First-principles data

Formula, Symmetry, Theory, Bulk modulus [GPa], measured
hcp hafnium, P6₃/mmc, r²SCANh, 112, "bulk modulus 109 GPa (hcp, polycrystal, 298 K)"
CsCl-type TiCo, -, B3LYP, 144, bulk modulus 154 GPa